Simulation summary

HSE06 gives Ba3SeTe2 (space group P-3m1) a hole effective mass (harmonic mean over directions) of 0.453 m0.
HSE06 gives HgZn7S4Te4 (space group P3m1) a computed max. energy gap near E_F of 0.374 eV and a computed ε(lowest unoccupied) − ε(highest occupied) of 0.374 eV.
HSE06 gives a neutral Al interstitial in CdAl2S3Se (space group P1) (35-atom cell) a computed max. energy gap near E_F of 1.203 eV, a computed ε(lowest unoccupied) − ε(highest occupied) of 0.701 eV, a net μ_spin per cell of 1 Bohr magnetons and a maximum site-projected spin moment of 0.232 Bohr magnetons.
SevenNet-l3i5 (machine-learned potential) gives SrTiO3 (space group R3m) a mean atomic volume of 12.4 Å3/atom. Experimentally, SrTiO3 (Pm-3m) has a volume of 11.91 Å³/atom (diffraction).
LDA gives a neutral native O interstitial in Ba4Cu3O6Se (space group Im-3m) (28-site supercell, all Δμ = 0 relative to the elemental phases) a ΔE_f of -1.18 eV.
PBEsol gives a neutral In-on-Ti antisite in TiPdIn (space group P63/mmc) (36-atom cell) a density of states within about 0.4 eV of the Fermi energy of 0.706 states/eV per atom.
HISS gives the NaPbIrH6 (110) surface (space group F-43m) (7.8 Å thick) (remark: doubtful: it includes the strain energy of another functional's geometry) a surface energy σ of 0.27 J/m2.
r2SCAN+SOC predicts that the Ta2V2C3 (001) surface (space group C2/m) (10.0 Å thick) has a WF of 3.79 eV.
HSE12 predicts that Sc6Au5Ga (space group C2/m) has a density of states within about 0.4 eV of the Fermi energy of 0.436 states/eV per atom.
rVV10 predicts that a sheet of ZrV2SnSe8 (space group C2) (2 layers) has a net magnetic moment μ of 0.13 μ_B/atom.
HSE06 gives the (100) surface of MgLaNO (space group Pca21) (5.7 Å film) an electron affinity of 1.45 eV.
r²SCAN gives the ScZrZn2 (010) surface (space group Cmcm) (4.7 Å thick) a WF of 3.45 eV.
r²SCAN gives the PtPd3Bi8 (0001) surface (space group R-3) (11.7 Å thick) a density of states within about 0.2 eV of the Fermi energy of 0.431 states/eV per atom.
r²SCAN gives Ni2Pd2Cu (space group Cmcm) a bulk modulus B_0 of 186 GPa.
PBEsol gives a Ge atom occupying a C lattice site (site 1 of 8) in W2MoSi5C8 (space group R3m) (4.17% Ge doping) (remark: doubtful: the cells may differ in a second way, such as a distortion that only some of them made, so their differences needn't come from the stated change) a density of states within about 0.4 eV of the Fermi energy of 0.352 states/eV per atom.
HISS gives the Co2Ge (100) surface (space group Pnma) (7.4 Å thick) a density of states within about 0.2 eV of the Fermi energy of 0.192 states/eV per atom, a near-E_F spin polarization of 42.85 % and a maximum site-projected spin moment of 1.969 Bohr magnetons.
rVV10 predicts that a 2D slab of CaI2 (space group R-3m) (4L) has an electron affinity of 3.20 eV.
PBEsol predicts that CaMg6Cu6 (space group C2/m) has a density of states within about 0.4 eV of the Fermi energy of 0.414 states/eV per atom.
PET-OMat-S (machine-learned potential) gives Bi substituting for Mo (next to 6 S) in NbMo3S7Se (space group Pm) (1 in 6) (remark: doubtful: it includes the strain energy of another functional's geometry) a ΔE_sub of 5.36 eV.
r2SCAN+rVV10 gives a neutral N-site vacancy (site 2 of 8) in InGa4Al3N8 (space group Cm) (32-site supercell) a net μ_spin per cell of 1 Bohr magnetons and a maximum site-projected spin moment of 0.059 Bohr magnetons.
PBEsol gives a neutral N-site vacancy in GaN (space group P4_2/mnm) (32-atom supercell, Ga-rich conditions) a ΔE_f of 2.70 eV.
HSE06 gives the (001) surface of Pd4Ag3 (space group I4/mmm) (14.0 Å film) a density of states within about 0.2 eV of the Fermi energy of 0.390 states/eV per atom.
OFR2 predicts that a neutral N-site vacancy in Zr5C3N2 (space group R-3m) (40-site supercell, all Δμ = 0 relative to the elemental phases) (remark: doubtful: it includes the strain energy of another functional's geometry) has a ΔE_f of 3.52 eV.
PBEsol predicts that a neutral Ag-site vacancy (site 2 of 5) in PtAg15 (space group P-6m2) (32-atom supercell, Pt-rich conditions) has a ΔE_f of 0.81 eV.